Simulation summary

crystal	symmetry	system	observed	method	result
Ba2BiNbO6	P4/mmm	at 4.5 GPa	-	DFT (PBE)	cell length a 4.280 angstrom; lattice parameter c 8.539 angstrom; theoretical density 7.138 g/cm^3; average nearest-neighbor distance ⟨d_NN⟩ 2.248 angstrom; minimum first-shell distance around Nb 1.919 angstrom; distance from niobium to the furthest atom in its first coordination sphere 2.140 angstrom
Pb6PAs3	R-3m, rhombohedral	(0001) plane strained biaxially by +0.5%	-	DFT (PBEsol)	cell length a 9.648 angstrom; lattice parameter c 12.02 angstrom; theoretical density 7.706 g/cm^3; average nearest-neighbor distance ⟨d_NN⟩ 2.930 angstrom; minimum first-shell distance around As 2.980 angstrom; distance from arsenic to the furthest atom in its first coordination sphere 2.999 angstrom
Zn3Cd4SeTe6	R3m, rhombohedral	-	-	DFT (PBE)	cell length a 4.505 angstrom; lattice parameter c 77.57 angstrom; theoretical density 5.445 g/cm^3; average nearest-neighbor distance ⟨d_NN⟩ 2.719 angstrom
marcasite-type RuSb2	-	-	a = 5.951, b = 6.674, c = 3.179 Å (X-ray diffraction, on the paper's own axes), density 9.18 g/cm³ (loellingite, 298 K)	r2SCAN meta-GGA	cell length a 5.976 angstrom; cell length b 6.715 angstrom; lattice parameter c 3.214 angstrom; theoretical density 8.875 g/cm^3; average nearest-neighbor distance ⟨d_NN⟩ 2.643 angstrom; minimum first-shell distance around Ru 2.643 angstrom
Mo2Sn2SSe7	P3m1, trigonal	(11-20) plane strained biaxially by +1.6%	-	rev-vdW-DF2	cell length a 3.507 angstrom; lattice parameter c 26.42 angstrom; theoretical density 6.053 g/cm^3; average nearest-neighbor distance ⟨d_NN⟩ 2.642 angstrom; minimum first-shell distance around Mo 2.478 angstrom; distance from molybdenum to the furthest atom in its first coordination sphere 2.609 angstrom
MnCdS2	Cm, monoclinic	-2.4% strain applied along the [010] axis	-	DFT (PBEsol)	cell length a 6.901 angstrom; cell length b 3.914 angstrom; lattice parameter c 6.573 angstrom; theoretical density 4.330 g/cm^3; average nearest-neighbor distance ⟨d_NN⟩ 2.388 angstrom; minimum first-shell distance around S 2.351 angstrom
MnP-type PdSi	Pnma	-	a = 5.617, b = 3.391, c = 6.153 Å (diffraction, on the paper's own axes), density 7.69 g/cm³	DFT (PBE)	cell length a 5.616 angstrom; cell length b 3.473 angstrom; lattice parameter c 6.173 angstrom; theoretical density 7.420 g/cm^3; average nearest-neighbor distance ⟨d_NN⟩ 2.456 angstrom
NbTi5	Pmm2, orthorhombic	(001) plane strained biaxially by -1%	-	DFT (PBEsol)	cell length a 2.749 angstrom; cell length b 4.515 angstrom; lattice parameter c 7.970 angstrom; theoretical density 5.577 g/cm^3; average nearest-neighbor distance ⟨d_NN⟩ 2.658 angstrom; minimum first-shell distance around Ti 2.599 angstrom
ZnMgTe2	P-4m2, tetragonal	(110) plane strained biaxially by +1.6%	-	DFT (PBE)	cell length a 4.465 angstrom; lattice parameter c 6.491 angstrom; theoretical density 4.427 g/cm^3; average nearest-neighbor distance ⟨d_NN⟩ 2.734 angstrom; minimum first-shell distance around Mg 2.815 angstrom; distance from magnesium to the furthest atom in its first coordination sphere 2.815 angstrom
AgLiS	Cmcm	+2% biaxial strain in the (010) plane	-	DFT-LDA	cell length a 4.597 angstrom; cell length b 6.311 angstrom; lattice parameter c 7.250 angstrom; theoretical density 4.638 g/cm^3; average nearest-neighbor distance ⟨d_NN⟩ 2.366 angstrom; minimum first-shell distance around Li 2.397 angstrom
CoSrSiO4	Pnma, orthorhombic	-	-	PBE+U	cell length a 11.64 angstrom; cell length b 6.765 angstrom; lattice parameter c 4.875 angstrom
zinc-blende GaAs	-	-4.5% strain applied along the [111] axis	GaAs (F-43m): a = 5.65 Å (unstrained); unstrained GaAs (cubic, F-43m): density 5.318 g/cm³ (300 K)	DFT (PBE)	cell length a 5.699 angstrom; theoretical density 5.201 g/cm^3; average nearest-neighbor distance ⟨d_NN⟩ 2.431 angstrom; minimum first-shell distance around As 2.431 angstrom; distance from arsenic to the furthest atom in its first coordination sphere 2.481 angstrom; mean lateral strain ε_lat 0.943 %